Computed values

Measurements on Co (P63/mmc) find a = 2.507, c = 4.069 Å (hcp, 298 K) and a density of 8.9 g/cm³ (hexagonal, 298 K).
Task: estimate the DFT-PBEsol result for α-cobalt [P63/mmc].
Answer: a-axis lattice constant 2.458 Å, unit cell dimension c 3.967 Å, density 9.431 g/cm³, mean nearest-neighbour (NN) spacing 2.439 Å, shortest center-to-vertex distance in the Co coordination polyhedron 2.439 Å and maximum first-shell bond length around cobalt 2.458 Å

Task: estimate the DFT-r2SCAN result for GaBiS3 [P21/m] (remark: doubtful).
Answer: average volume per atom 26.6 Å3/atom

Q: What does DFT (LDA) give for TiHfGeSi3 [C2]?
A: The ΔEf is -0.59 eV/atom.

Task: estimate the DFT-r2SCAN result for InAlN2 [I-42d] (-1% uniaxial strain along [001]).
Answer: average volume per atom 12.7 Å3/atom

As measured, HgI (I4/mmm) has a band gap of 2.37 eV (at 300 K, by optical absorption, on a single crystal).
Q: What does GW (G₀W₀@HSE06) give for HgI [I4/mmm]?
A: The theoretical Eg is 2.05 eV.

Q: What does r²SCAN+D3(BJ) give for Zn2OCl2 [P-3m1]?
A: The theoretical lowest direct bandgap is 2.525 eV.

Task: estimate the optB86b-vdW result for BeSe [P-3m1].
Answer: average volume per atom 18.4 Å3/atom

Q: What does DFT-r2SCAN give for KInC2O6 [R-3] (+1.6% biaxial strain in the (0001) plane, other dimensions held)?
A: The lowest zone-center optical phonon frequency (negative if imaginary) is 104.9 cm^-1, the orientationally averaged electronic relative permittivity εr,∞ is 2.593, the static refractive index n(0) averaged over directions is 1.610 and the birefringence (ne − no) is -0.230.

Q: What does GFN1-xTB (tight binding) give for Si5C3Ge2 [I-4m2]?
A: The isotropic shear modulus μ (Hill approximation) is 76.67 GPa, the VRH Young's modulus is 195.3 GPa, the second-order elastic constant C11 is 274.8 GPa, the second-order elastic constant C12 is 57.57 GPa and the second-order elastic constant C13 is 102.2 GPa.

Q: What does DFT-r2SCAN give for Cu2MgCa3 [P4/mmm] (+1% biaxial (100) strain at constant perpendicular cell length)?
A: The theoretical Eg is 0.00 eV.

Task: estimate the DFT (LDA) result for KNaRb2H4 [Cmmm].
Answer: theoretical lowest direct bandgap 2.080 eV

Q: What does PET-OMAD-S (machine-learned potential) give for ZrTi2Ru [P4mm]?
A: The ΔEf is -0.29 eV/atom.

Task: estimate the PET-OMAD-S (machine-learned potential) result for SnSTe [F-43m].
Answer: average volume per atom 27.5 Å3/atom

Task: estimate the WC result for LaNa2CsI6 [R3] (remark: doubtful).
Answer: harmonic average of the effective mass of holes over crystal directions 1.547 m_0

Task: estimate the DFT-r2SCAN result for Al2InP3 [P6322] (-2.4% biaxial strain in the (10-10) plane).
Answer: near-Fermi-level density of states (DOS, window half-width ≈ 0.4 eV) 0.243 states/eV per atom, energy relative to the unstrained structure 11.51 meV/atom and mean in-plane stress (negative in compression) -4.549 GPa

Q: What does DFT-PBEsol give for indium monotelluride (InTe) [Fm-3m] (shear strain of +3% between the [001] and [110] directions)?
A: The lowest zone-center optical phonon frequency (negative if imaginary) is 88.63 cm^-1.

Task: estimate the DFT-HSE06 result for GePb9 [R3m].
Answer: ΔEf 0.26 eV/atom

Task: estimate the DFT-HSE06 result for HfBiCuS4 [Imma].
Answer: theoretical lowest direct bandgap 1.414 eV and harmonic average of the effective mass of holes over crystal directions 0.414 m_0

Q: What does PBEsol+DMFT give for Pt2NiCuAl2 [R3m] (+6.75% shear strain between [1-100] and [11-20])?
A: The theoretical Eg is 0.00 eV.

Q: What does HSE06+D3(BJ) give for Au2P2Se3S [P1]?
A: The ΔEf is -0.01 eV/atom.

Q: What does r²SCAN+D3(BJ) give for Zr4P2Se3S [Pm] (uniaxial strain ∥ [100]: -2.25%)?
A: The a-axis lattice constant is 6.288 Å, the b is 3.738 Å, the unit cell dimension c is 9.421 Å, the density is 5.337 g/cm³, the mean nearest-neighbour (NN) spacing is 2.612 Å and the shortest center-to-vertex distance in the P coordination polyhedron is 2.607 Å.

Q: What does DFT-r2SCAN give for HfSn2SiO8 [Cmm2]?
A: The average volume per atom is 11.0 Å3/atom.

Task: estimate the DFT-PBEsol result for La3CAs [Pm-3m].
Answer: lowest zone-center optical phonon frequency (negative if imaginary) 68.05 cm^-1

Q: What does DFT-PBEsol give for LiCuInAlTe4 [I-4] (+3% uniaxial strain along [110], other dimensions held) (remark: doubtful)?
A: The orientationally averaged electronic relative permittivity εr,∞ is 9.182 and the static refractive index n(0) averaged over directions is 3.030.

Q: What does DFT-HSE06 give for ZnGaLa [C2/m] (in the unit cell of LaGaAl)?
A: The theoretical Eg is 0.00 eV.

Task: estimate the MACE-MPA-0 (machine-learned potential) result for CaLa2CoNi [Pm].
Answer: average volume per atom 26.3 Å3/atom

Task: estimate the DFT-r2SCAN result for Pb5C4Ge [I-4m2] (biaxially strained by +1% in the (001) plane) (remark: without LO-TO splitting).
Answer: ω_max(Γ) 500 cm^-1

Q: What does TPSS give for Ti2VSe4Te2 [C2/m]?
A: The total magnetic moment per atom is 0.16 Bohr magnetons per atom.

Q: What does DFT-PBEsol give for SnPd2Y [Fm-3m] (at a pressure of 2.5 GPa) (remark: without LO-TO splitting)?
A: The ω_max(Γ) is 180 cm^-1.

Task: estimate the rVV10 result for PtTi3 [Pm-3n].
Answer: near-Fermi-level density of states (DOS, window half-width ≈ 0.2 eV) 1.317 states/eV per atom

Q: What does optB88-vdW give for half-Heusler PtHfGe?
A: The ΔEf is -1.01 eV/atom.

Q: What does DFT-r2SCAN give for AgRbSi2 [P4/mmm] (remark: doubtful)?
A: The orientationally averaged electronic relative permittivity εr,∞ is 4.619 and the static refractive index n(0) averaged over directions is 2.149.